{"compound": "OII-HfO2", "method": "r2SCAN+rVV10", "average volume per atom [Å³/atom]": 10, "lab value": "HfO2 (P21/c): volume 11.53 Å³/atom (diffraction)"}
{"compound": "Cu3Si2Bi3", "space_group": "P1, #1", "method": "r2SCAN+rVV10", "average volume per atom [Å³/atom]": 22}
{"compound": "Zr3Sm2Ge4", "space_group": "P21/c, #14", "method": "r²SCAN", "average volume per atom [Å³/atom]": 21}
{"compound": "VTe", "space_group": "P63/mmc, #194", "method": "r2SCAN+rVV10", "average volume per atom [Å³/atom]": 23}